{"formula": "Hg₄ZnTe₅", "sg": "#119", "xc": "Stillinger-Weber (force field)", "bulk elastic modulus [GPa]": 44}
{"formula": "cobalt aluminide", "sg": "#198", "xc": "PBE", "lowest optical phonon frequency at Γ (imaginary shown as negative) [1/cm]": 138.1}
{"formula": "SnAs", "sg": "Fm-3m", "case": "on the lattice of SnSb", "xc": "PBEsol", "elastic tensor component C44 [GPa]": 23.08, "Poisson's ratio from the Hill-averaged bulk and shear moduli": 0.153, "longitudinal sound speed in the polycrystalline material [km/s]": 3.186, "vt (polycrystal) [km/s]": 2.038, "Debye characteristic temperature from elastic data [K]": 219.5}
{"formula": "TiPdTe₄", "sg": "#164", "case": "lattice parameters set to HfPdTe₄ values", "xc": "r2SCAN+rVV10", "density of states N(E) averaged over approximately EF ± 0.2 eV [states/eV per atom]": 0.449}
{"formula": "wurtzite SnC", "sg": "P63mc", "case": "+0.75% biaxial strain in the (0001) plane", "xc": "GW (G0W0 from PBE)", "calculated energy band gap [eV]": 1.18}
{"formula": "Pb2ZrTiO6", "sg": "R3m", "xc": "PBE", "remark": "doubtful", "D_calc [g cm⁻³]": 7.777, "lattice parameter a [Å]": 5.777}
{"formula": "h-boron nitride", "case": "+1% biaxial strain parallel to (0001)", "xc": "BLYP", "CBM effective mass [m_0]": 0.53}
{"formula": "MgCu2SiSe4", "sg": "Pmn21", "xc": "PBEsol", "cell volume per atom [Å^3/atom]": 21.6, "experiment": "volume 21.98 Å³/atom (293 K, diffraction)"}